Simulation summary

orthorhombic perovskite neodymium scandate was studied in r2SCANh (remark: 4f levels left out), where its theoretical energy band gap equals 5.9 eV. Measurements on NdScO3 (Pnma) find an optical gap of 5.52 eV (extrapolated as a direct edge, at an unstated temperature, by spectroscopic ellipsometry, on a film).
Within revPBE, antifluorite potassium telluride is found to have an E_f of -1.0 eV per atom.
Rb2CuVS4 (No. 70) was studied in revPBE, where its cell volume per atom equals 30 Å³/atom. Measurements on it find a volume of 26.55 Å³/atom (293 K, diffraction).
ceria (CeO2) (Fm-3m) (on the r2SCAN structure) was studied in HSE06, where its theoretical minimum direct energy gap equals 3.67 eV. As measured, CeO2 (Fm-3m) has a smallest direct gap of 3.27 eV (cubic fluorite, powder, UV-vis absorption).
Within vdW-DF3-opt2, Magnéli phase V5O9 is found to have a cell volume per atom of 10 Å³/atom. In the lab, it shows a volume of 9.99 Å³/atom (diffraction).
Na2In2GeS6 (No. 9) was studied in rVV10, where its E_f equals -0.8 eV per atom.
NiCr2O4 (Fd-3m) was studied in rVV10, where its net magnetization equals 0.1 μB per atom. Experimentally, NiCr2O4 (Fd-3m) has a saturation moment per atom of 0.0471 μB (spinel, 4 K).
Within r2SCAN+D3, Cs2AgF4 (No. 64) is found to have an E_f of -2.3 eV per atom.
D024 TiNi3 was studied in PBE+D3, where its a equals 5.042 Å and its c lattice constant equals 8.228 Å. Experiment gives it a = 5.09, c = 8.29 Å (DO24).
NaGe3P3 (No. 26) was studied in revTPSS, where its E_f equals -0.2 eV per atom.
Heusler Pd2HfAl was studied in r2SCAN, where its cell volume per atom equals 16 Å³/atom.
rhodochrosite (manganese carbonate) (No. 167) was studied in PBE+U, where its spin magnetic moment μS on the manganese atom equals 4.33 μB. When it is measured, the ordered moment is 5 μB (calcite, for Mn).